DFT results

Experimentally, InPO4 (Cmcm) has a volume of 11.75 Å³/atom (diffraction). When indium orthophosphate (space group Pnma) is calculated with PBEsol, the volume is 12.5 Å³/atom.
When Ba$_{2}$Bi (space group I4/mmm) (biaxially strained by +2% in the (001) plane) is calculated with PBE, the density of states within about 0.2 eV of the Fermi level is 0.584 states/eV per atom, the energy relative to the unstrained cell is 3.988 meV/atom and the mean in-plane stress, positive in tension is 0.714 GPa.
We ran HSE06 on MgMnTe$_{2}$ (space group P$\bar{4}$m2) and found that its calculated band gap is 3.29 eV.
When Pt2Ir2GeSi3 (space group Pm) is calculated with MACE-MPA-0 (machine-learned potential), the formation energy is -0.64 eV/atom.
When niobium monophosphide (space group I4$_{1}$md) (biaxially strained by +2.25% in the (001) plane) is calculated with r²SCAN, the lowest optical phonon at the zone centre (negative if imaginary) is 161.8 cm⁻¹.
We ran PBEsol on Sr$_{2}$HfZrO$_{6}$ (space group P4/mmm) (at p = 10 GPa) and found that its mean electron effective mass is 0.46 m_e.
We ran LDA on RuWO$_{5}$ (space group Amm2) (biaxially strained by -0.75% in the (100) plane) and found that its calculated band gap is 0.00 eV.
We ran LDA on TaNb$_{2}$N$_{3}$ (space group P$\bar{6}$m2) (biaxially strained by +3% in the (0001) plane) and found that its density of states within about 0.2 eV of the Fermi level is 0.133 states/eV per atom.
In the lab, GeBi2Te4 (R-3m) shows a volume of 29.61 Å³/atom (diffraction). When GeBi$_{2}$Te$_{4}$ (space group R$\bar{3}$m) is calculated with PBE, the volume is 32.1 Å³/atom.
We ran MACE-MPA-0 (machine-learned potential) on KLiNb2S6 (space group R32) and found that its lowest optical phonon at the zone centre (negative if imaginary) is -143.1 cm⁻¹.
When HfPbSi$_{2}$N$_{4}$O$_{2}$ (space group P1) is calculated with SevenNet-l3i5+D3(BJ) (machine-learned potential), the lowest optical phonon at the zone centre (negative if imaginary) is 89.59 cm⁻¹.
When Ba$_{2}$HfTiO$_{6}$ (space group Fm$\bar{3}$m) is calculated with SevenNet-l3i5+D3(BJ) (machine-learned potential), the formation energy is -3.33 eV/atom.
We ran PBEsol on TaNbMo2 (space group Pmmm) and found that its density of states within about 0.2 eV of the Fermi level is 0.645 states/eV per atom and its mean Fermi velocity is 6.873 10⁵ m/s.
We ran PBEsol on Ti$_{5}$Te$_{2}$Se$_{2}$ (space group C2/m) (biaxially strained by -2.4% in the (100) plane) and found that its volume is 18.4 Å³/atom.
When RbCd4VO7 (space group P63mc) is calculated with PBE+U, the formation energy is -1.57 eV/atom.
We ran PBE on Zn$_{5}$S$_{3}$Te$_{2}$ (space group I$\bar{4}$m2) and found that its formation energy is -0.62 eV/atom.
We ran WC on Ti$_{2}$TaMo$_{3}$ (space group Cmmm) and found that its density of states within about 0.2 eV of the Fermi level is 1.083 states/eV per atom.
We ran LDA on Al4NSb3 (space group Amm2) (remark: doubtful) and found that its density of states within about 0.2 eV of the Fermi level is 0.253 states/eV per atom.
We ran GFN1-xTB (tight binding) on GeSi5N8 (space group Pm) (+1.5% biaxial strain in the (001) plane) and found that its mean electron effective mass is 0.96 m_e.
When Rb$_{2}$PdC$_{2}$ (space group P$\bar{3}$m1) (biaxially strained by -0.75% in the (0001) plane) is calculated with PBE, the energy relative to the unstrained cell is 0.567 meV/atom and the mean in-plane stress, positive in tension is -0.385 GPa.
We ran PBEsol on SnGe$_{2}$Te$_{3}$ (space group Cm) and found that its calculated smallest direct gap is 0.314 eV.
When Ge$_{3}$N$_{2}$P$_{2}$ (space group Pm) is calculated with SevenNet-0 (machine-learned potential), the volume is 16.6 Å³/atom.
We ran PBE on W$_{3}$Ru$_{3}$AlSi$_{2}$ (space group P$\bar{6}$2m) (at p = 8 GPa) and found that its volume is 14.1 Å³/atom.
When In3AlN4 (space group Pm) is calculated with PET-OMAD-S (machine-learned potential), the volume is 14.1 Å³/atom.